How well do first-principles methods describe double perovskite Ba2ZnWO6?

Highest zone-center phonon (calculated without LO-TO splitting)
- calculated, r2SCAN0: 856 cm⁻¹
- calculated, MACE-MPA-0 (machine-learned potential): 776.2 cm⁻¹
- calculated, PET-OMAD-S (machine-learned potential): 803.1 cm⁻¹
- calculated, GGA-PBEsol: 809.6 cm⁻¹
- calculated, r2SCAN meta-GGA: 813.4 cm⁻¹
- calculated, r2SCANh: 831 cm⁻¹
- calculated, BEEF-vdW: 773.2 cm⁻¹
- calculated, HSE06 hybrid DFT: 837 cm⁻¹
- experiment: 822 cm⁻¹ (powder, Raman)

Static dielectric constant
- calculated, PBE0: 35.6
- calculated, RPBE: 59.7
- calculated, r2SCANh: 31.3
- calculated, r2SCAN+rVV10: 28.8
- calculated, DFT-LDA: 29.6
- calculated, BLYP: 60.8
- calculated, r2SCAN+D3: 29.6
- calculated, HSE06 hybrid DFT: 36.5
- calculated, HSE06+D3: 28.1
- calculated, revPBE: 53.1
- calculated, GGA-PBE: 42.1
- calculated, GGA-PBEsol: 30.74
- calculated, r2SCAN meta-GGA: 31.85
- calculated, PBE+U: 42.2
- experiment: 29.1 (ceramic, at 6.8 GHz, sintered at 1330 C)

Volume
- calculated, DFT-LDA: 12.81 Å³/atom
- calculated, vdW-DF3-opt2: 13.4 Å³/atom
- calculated, HSE06+D3: 13.01 Å³/atom
- calculated, GGA-PBE: 13.77 Å³/atom
- calculated, WC: 13.27 Å³/atom
- calculated, HSE06 hybrid DFT: 13.39 Å³/atom
- calculated, vdW-DF-cx: 13.27 Å³/atom
- calculated, LDA+U: 12.8 Å³/atom
- calculated, PET-MAD-S 1.6 (machine-learned potential): 13.41 Å³/atom
- calculated, PBE0: 13.39 Å³/atom
- calculated, AFQMC on the volume (with the RPA's size correction): 13.33 Å³/atom
- calculated, GGA-PBEsol: 13.23 Å³/atom
- calculated, rev-vdW-DF2: 13.47 Å³/atom
- calculated, RPBE: 14.23 Å³/atom
- experiment: 13.37 Å³/atom (diffraction)

Lattice constant a
- calculated, r2SCAN+D3: 8.1 Å
- calculated, PBE0: 8.121 Å
- calculated, LAK: 8.201 Å
- calculated, HSE06+D3: 8.044 Å
- calculated, r2SCAN meta-GGA: 8.138 Å
- calculated, AM05: 8.098 Å
- calculated, GGA-PBE: 8.198 Å
- calculated, GGA-PBEsol: 8.089 Å
- calculated, HSE06 hybrid DFT: 8.12 Å
- calculated, revPBE: 8.262 Å
- calculated, optB88-vdW: 8.164 Å
- calculated, r2SCAN0: 8.084 Å
- calculated, rev-vdW-DF2: 8.137 Å
- calculated, DFT-LDA: 7.996 Å
- experiment: 8.122 Å (experimental value quoted from Iwakura et al.)